Simulation summary

cubic strontium disilicide by DFT (PBEsol) -> formation energy -0.42 eV per atom [experimental value: SrSi2 (I41/amd): formation enthalpy = -120.9 kJ/mol (298 K, Knudsen effusion mass spectrometry and weight loss)]
HfTiSe2Te2 [P3m1], neutral Se vacancy (next to 3 Hf), 24-atom cell by r2SCAN+D3(BJ) -> mean outward shift of the defect site's first shell of neighbours -0.005 Å, largest shift of a host atom 0.034 Å
Si2GeSn [P-4m2], neutral Ge vacancy, 32-atom cell, from the pure elements by AM05 (remark: doubtful: it includes the strain energy of another functional's geometry) -> formation energy 3.28 eV
Cr3Fe4 [C2/m], (100) surface, 8.3 Å film by DFT (PBEsol) (remark: doubtful) -> mean distance to the nearest neighbour 2.352 Å, distance between the film's outermost nuclei 7.706 Å, shortest distance between two atoms 2.313 Å
cesium tellurium chloride(111) surface [Fm3̄m, no. 225], film thickness 17.4 Å by PET-MAD-S 1.6 (machine-learned potential) -> surface energy 0.09 J/m²
Ga₂Li₃ [R3̄m, no. 166] by DFT (PBEsol) -> lattice constant a 4.340 Å, lattice constant c 13.79 Å [experimental value: a = 4.367, c = 13.896 Å (diffraction)]
ordered Zr₁.₅Ti₀.₅N(010) surface [Amm2, no. 38], film thickness 7.7 Å by DFT (PBE) -> density of states within about 0.2 eV of the Fermi level 0.911 states/eV per atom
TaMoSe4 [P-6m2], P substituting for Se (next to 3 Mo), 1 in 16 by rev-vdW-DF2 -> substitution energy 1.20 eV